Simulation summary

According to PET-MAD-S 1.6+D3(BJ) (machine-learned potential), C14H10N4O4 [P-1] (-0.8% uniaxial strain along [100]) has a volume of 10.3 Å³/atom. As measured, unstrained C14H10N4O4 (P-1) has a volume of 10.53 Å³/atom (298 K, diffraction).

According to r²SCAN+D3(BJ), Mg3Bi2S2Cl8 [C2/m] has a density of 3.828 g/cm³, a mean distance to the nearest neighbour of 2.578 Å, a lattice constant a of 12.51 Å, a lattice constant b of 7.518 Å, a lattice constant c of 8.811 Å and a β of the conventional cell of 118.6 °.

According to vdW-DF-C09, Lu4Sc2IrO12 [P1] (remark: doubtful: it includes the strain energy of another functional's geometry) has an energy of formation of -3.24 eV/atom.

At the HSE06+D3 level, C11H13ClN2O [P-1] (+1.5% uniaxial strain along [100]) shows a computed smallest direct gap of 4.190 eV.